Simulation summary

Formula & Space group & Case & Functional & Remark & Result & measured \\
\hline
InGaBP$_3$ & Cm & neutral $\mathrm{V_{In}}$, calculated in a cell of 36 atoms & DFT-r2SCAN & - & mean outward shift of the defect site's first shell of neighbours -0.276 Å; largest shift of a host atom 0.546 Å & - \\
HfTiV$_2$Mo$_8$ & Pmm2 & - & DFT (LDA) & - & density of states within about 0.4 eV of the Fermi level 1.040 states/eV per atom & - \\
UCuSb & P6$_3$/mmc & $\mathrm{Zr_{U}}$, substitution level 1/12 & DFT-PBEsol & - & lattice constant a 4.851 Å; lattice constant c 5.598 Å; mean distance from the doped site to its 14 nearest neighbours 3.063 Å; change in volume per atom -0.708 % & - \\
Au$_5$CuSn$_6$(11$\bar{2}$0) surface & P$\bar{3}$1m & 7.4 Å slab & DFT-PBEsol & doubtful & density of states within about 0.2 eV of the Fermi level 0.539 states/eV per atom & - \\
Zr$_3$SSe$_3$Te$_2$ & P3m1 & $\mathrm{P_{Te}}$ (site 1 of 2), substitution level 1/8 & HSE06+D3(BJ) & - & density of states within about 0.4 eV of the Fermi level 0.131 states/eV per atom & - \\
Y$_2$Ge$_2$Bi & P4/mbm & neutral $\mathrm{V_{Y}}$, calculated in a cell of 30 atoms & DFT-HSE06 & - & density of states within about 0.4 eV of the Fermi level 0.380 states/eV per atom & - \\
lithium aluminum diselenide(110) surface & I$\bar{4}$2d & 6.2 Å slab & LAK & - & theoretical band gap 3.04 eV & bulk LiAlSe2 (Pna21): band gap = 3.6 eV (powder, optical band gap) \\
CaTl2O4 & Cmcm & Mg substituting for Ca, 1 in 6 & DFT-HSE06 & - & lattice constant a 3.301 Å; lattice constant b 10.97 Å; lattice constant c 10.48 Å; mean distance from the doped site to its 6 nearest neighbours 2.326 Å; change in volume per atom -1.325 % & - \\
ordered ZnS$_{0.5}$Se$_{0.5}$ & Pm & neutral $\mathrm{V_{S}}$ (site 2 of 4), calculated in a cell of 32 atoms & r²SCAN+D4 & - & theoretical widest gap near the Fermi level 1.529 eV; theoretical gap between filled and empty levels 1.529 eV & - \\
BaMgLa$_2$O$_5$ & Immm & $\mathrm{Cs_{Ba}}$, substitution level 1/5 & MS1 & doubtful: it includes the strain energy of another functional's geometry & substitution energy 4.14 eV & - \\
Sc$_3$Pt$_2$Ag$_3$ & P$\bar{6}$2m & - & DFT-r2SCAN & - & bulk modulus 105 GPa & - \\
Na$_2$CdSnBr$_6$ & R3 & neutral $\mathrm{V_{Br}}$ (site 2 of 2), calculated in a cell of 30 atoms & PBE0 & - & theoretical widest gap near the Fermi level 2.019 eV; theoretical gap between filled and empty levels 1.243 eV; net spin moment of the cell 1 μB; largest spin moment on one atom 0.395 μB & - \\